{"formula": "LaIr3B", "sg": "Pm-3m", "xc": "mBEEF", "density of states N(E) averaged over approximately E_F ± 0.2 eV [states/eV per atom]": 0.514}
{"formula": "ZrS2", "sg": "P6_3mc", "case": "+0.5% isotropic strain within the (0001) plane", "xc": "rev-vdW-DF2", "hole conductivity effective mass (directional harmonic mean) [m₀]": 0.781, "total energy per atom referenced to zero strain [meV/atom]": 0.485, "mean in-plane normal stress in the tension-positive convention [GPa]": 0.762}
{"formula": "ordered Hg0.5Mg0.5S0.25Te0.75", "sg": "Pmmm", "xc": "r²SCAN", "density of states N(E) averaged over approximately E_F ± 0.2 eV [states/eV per atom]": 0.238}
{"formula": "Zr2Ni3", "sg": "Cmce", "xc": "GGA-PBEsol", "wavenumber of the lowest-lying optical phonon at the Brillouin zone centre (negative if imaginary) [1/cm]": 73.25}
{"formula": "MgAl", "sg": "C2/m", "xc": "r²SCAN", "cell volume per atom [Å3/atom]": 18.9}
{"formula": "Y2C3N6", "sg": "C2/m", "case": "-2.4% isotropic strain within the (001) plane", "xc": "PET-OMat-S (machine-learned potential)", "cell volume per atom [Å3/atom]": 12.5}
{"formula": "TiTe3Se", "sg": "Ama2", "xc": "SevenNet-l3i5 (machine-learned potential)", "remark": "without LO-TO splitting", "ω_max(Γ) [1/cm]": 223}
{"formula": "Pt3Se4", "sg": "C2/m", "xc": "r²SCAN", "cell volume per atom [Å3/atom]": 20.2}
{"formula": "Nb6FeBi2", "sg": "P-62m", "case": "-4.5% biaxial strain in the (11-20) plane", "xc": "HSE06", "density of states N(E) averaged over approximately E_F ± 0.2 eV [states/eV per atom]": 0.563}
{"formula": "ordered Cd0.5Hg0.5S0.75Se0.25", "sg": "Pm", "xc": "PET-MAD-S 1.6 (machine-learned potential)", "cell volume per atom [Å3/atom]": 26.6}
{"formula": "Be5Fe", "sg": "F-43m", "xc": "optB88-vdW+SOC", "density of states N(E) averaged over approximately E_F ± 0.2 eV [states/eV per atom]": 0.538, "maximum local spin moment [μB]": 1.249, "magnitude of the largest atomic orbital magnetic moment [μB]": 0.100}
{"formula": "MgGeO3", "sg": "P2_1/m", "case": "+1.5% axial strain in the [010] direction", "experiment": "unstrained MgGeO3 (C2/c): volume 10.88 Å³/atom (293 K, diffraction)", "xc": "MACE-MPA-0+D3(BJ) (machine-learned potential)", "cell volume per atom [Å3/atom]": 12.4}
{"formula": "TaPtSi", "sg": "Pnma", "case": "+1.5% biaxial (001) strain at constant perpendicular cell length", "xc": "r²SCAN", "calculated band-gap energy [eV]": 0.00}
{"formula": "Mo3Co4Sn2", "sg": "P-3m1", "xc": "HSE06", "remark": "doubtful", "ΔE_f [eV per atom]": 0.06}
{"formula": "Cd3Zn4Te7", "sg": "Cm", "xc": "Stillinger-Weber (force field)", "remark": "without LO-TO splitting", "ω_max(Γ) [1/cm]": 269}
{"formula": "Cd2Hg3ZnS6", "sg": "P3m1", "xc": "B1WC", "cell volume per atom [Å3/atom]": 24.0}
{"formula": "Ca2RhZnO6", "sg": "C2/m", "case": "under an applied pressure of 2.5 GPa", "xc": "PBEsol+DMFT", "max. long-lived d moment (PM state) [μB]": 1.661, "largest instantaneous d-shell magnetic moment [μB]": 2.150}
{"formula": "Bi3Se3O2", "sg": "I4/mmm", "case": "under an applied pressure of 4 GPa", "xc": "rev-vdW-DF2", "calculated smallest valence-to-conduction band gap at the same k-point [eV]": 0.267}
{"formula": "RuO4", "sg": "C2/c", "case": "under an applied pressure of 1.5 GPa", "xc": "HSE06+D3", "calculated smallest valence-to-conduction band gap at the same k-point [eV]": 3.808, "median energy of optical excitations [eV]": 6.918}
{"formula": "Ta2HfSiC4", "sg": "P3m1", "case": "on the lattice of Ta2TiSiC4", "xc": "r²SCAN", "second-order elastic constant C33 [GPa]": 257.4, "second-order elastic constant C44 [GPa]": 45.96, "isotropic Poisson ratio (VRH)": 0.391, "longitudinal sound velocity v_l (polycrystalline) [km/s]": 5.585, "transverse elastic wave velocity in the polycrystal [km/s]": 2.364, "elastic-constant Debye temperature T_D [K]": 339.4}
{"formula": "ordered Sc0.2Al0.8N", "sg": "Imm2", "xc": "GGA-PBEsol", "ΔE_f [eV per atom]": -1.49}
{"formula": "Ga5AlB2N8", "sg": "P3m1", "case": "at 12 GPa", "xc": "HSE06", "cell volume per atom [Å3/atom]": 9.4}
{"formula": "YPo", "sg": "Fm-3m", "xc": "PET-MAD-S 1.6 (machine-learned potential)", "remark": "without LO-TO splitting", "ω_max(Γ) [1/cm]": 139}
{"formula": "Ti3Sn", "sg": "Pm-3m", "xc": "LDA", "density of states N(E) averaged over approximately E_F ± 0.2 eV [states/eV per atom]": 1.492, "⟨v_F⟩ [10⁵ m/s]": 2.082, "G_VRH [GPa]": 28.62, "isotropic Young's modulus in the Voigt–Reuss–Hill (VRH) scheme [GPa]": 80.06, "second-order elastic constant C11 [GPa]": 131.9, "second-order elastic constant C12 [GPa]": 131.2}